First-principles data

Experiment gives Fe2O3 (R-3c) a = 5.04, c = 13.76 Å (hematite). We ran DFT (LDA) on hematite (Fe2O3) and found that its lattice constant a is 4.648 Å and its lattice constant c is 13.077 Å. Experimentally, CaZn2 (Imma) has a = 4.591, b = 7.337, c = 7.667 Å (on the paper's own axes). When CaZn2 intermetallic (Imma) is calculated with revTPSS, the lattice constant a is 4.509 Å, the lattice constant b is 7.258 Å and the lattice constant c is 7.411 Å. In the lab, TaSi2 (P6422) shows a = 4.784 Å (hexagonal). When hexagonal TaSi2 is calculated with PBE0, the lattice constant a is 4.769 Å and the lattice constant c is 6.559 Å. When goslarite (ZnSO4·7H2O) is calculated with r2SCAN+D4, the lattice constant a is 6.674 Å, the lattice constant b is 11.751 Å and the lattice constant c is 11.892 Å. Measurements on Cu2Sb (P4/nmm) find a = 3.97, c = 6.07 Å (γ (C38)). When cuprostibite (Cu2Sb) is calculated with r2SCAN0, the lattice constant a is 3.985 Å and the lattice constant c is 6.119 Å. Measurements on La2O2S (P-3m1) find a = 4.062, c = 6.943 Å (hexagonal). We ran r2SCAN+D3 on hexagonal La2O2S (P-3m1) and found that its lattice constant a is 4.045 Å and its lattice constant c is 6.935 Å. Measurements on MgCu2 (Fd-3m) find a = 7.066 Å (cubic fcc). We ran RPBE on MgCu2 Laves phase and found that its lattice constant a is 7.126 Å. Experiment gives BaPd2As2 (I4/mmm) a = 4.486, c = 10.315 Å (high-temperature form, ThCr2Si2 type). When ThCr2Si2-type BaPd2As2 is calculated with optB86b-vdW, the lattice constant a is 4.500 Å and the lattice constant c is 10.401 Å.